compound & symmetry & case & functional & remark & result & observed \\
\hline
TaNi$_{7}$ & Fm-3m & - & LDA & - & theoretical bandgap energy 0.00 eV & - \\
Co2HfSi2 & I4/mmm & - & r2SCAN & - & a 3.698 angstrom; lattice parameter c 9.554 angstrom; theoretical density 8.960 g/cm³; average nearest-neighbor distance ⟨d$_{NN}$⟩ 2.347 angstrom; d$_{min}$(Co–first shell) 2.218 angstrom; longest Co–neighbour distance in the first coordination sphere 2.218 angstrom & - \\
Fe6GaIn & P4/mmm & - & BEEF-vdW & - & total magnetic moment per atom 1.76 μ_B/atom & - \\
Mo$_{3}$NP & Cmcm & - & PBEsol & - & theoretical density 8.881 g/cm³; average nearest-neighbor distance ⟨d$_{NN}$⟩ 2.151 angstrom; a 3.180 angstrom; unit-cell edge length b 10.30 angstrom; lattice parameter c 7.597 angstrom; average of the 2 shortest interatomic distances from the Mo site 2.097 angstrom & - \\
Mo3Te4 & R-3 & -1.6% biaxial strain in the (11-20) plane & PBEsol & - & V/N 24.4 Å³ per atom & unstrained Mo3Te4 (R-3): volume 24.94 Å³/atom (293 K, diffraction) \\
AgPbTeF & P4/nmm & - & WC & doubtful: it includes the strain energy of another functional's geometry & E$_{f}$ -0.94 eV per atom & - \\
ordered Hg$_{0.75}$Cd$_{0.25}$Se$_{0.5}$Te$_{0.5}$ & R3m & at the lattice parameters of Hg$_{3}$ZnSe$_{2}$Te$_{2}$ & SCAN0 & - & theoretical bandgap energy 0.57 eV & - \\
UFeSn & P-62m & - & PET-OMat-S (machine-learned potential) & - & wavenumber of the lowest-lying optical phonon at the Brillouin zone centre (negative if imaginary) 46.50 cm⁻¹ & - \\